Simulation summary

* MgSe2 in R-3m, +1.2% biaxial strain in the (0001) plane: r²SCAN calculated direct band gap 0.502 eV
* calcium lead bromide Ca<sub>2</sub>PbBr<sub>6</sub> in C2/m, no. 12, biaxially strained by -1.2% in the (001) plane: TASK calculated direct band gap 5.099 eV
* cadmium mercury zinc selenide CdHgZn<sub>2</sub>Se<sub>4</sub> in P-42m, no. 111, in the CdHgZn<sub>2</sub>S<sub>4</sub> lattice: MS2 calculated direct band gap 0.943 eV
* alpha-HgS, -0.75% [0001] uniaxial strain: r²SCAN+rVV10 calculated direct band gap 1.649 eV; vs experiment: unstrained HgS (cinnabar (alpha), P3121): band gap = 2.1 eV (direct)
* BaSnTeO<sub>6</sub> in P-6c2, no. 188: HSE06 calculated direct band gap 4.741 eV
* silver aluminum selenide AgAlSe<sub>2</sub> in P3m1, no. 156: OFR2 calculated direct band gap 1.298 eV; vs experiment: AgAlSe2 (I-42d): band gap = 2.7 eV (powder, diffuse reflectance)
* In<sub>3</sub>Ga<sub>5</sub>P<sub>2</sub>As<sub>6</sub> in R3m, no. 160, shear strain of +2.4% between the [1-100] and [0001] directions: r²SCANh calculated direct band gap 0.801 eV, strain energy E<sub>s</sub> 1.525 meV per atom, shearing stress (τ) 0.842 GPa
* AgCu<sub>2</sub>PS<sub>4</sub> in Pmn2<sub>1</sub>, no. 31, +0.8% [010] uniaxial strain: GW (G0W0@HSE06) calculated direct band gap 2.531 eV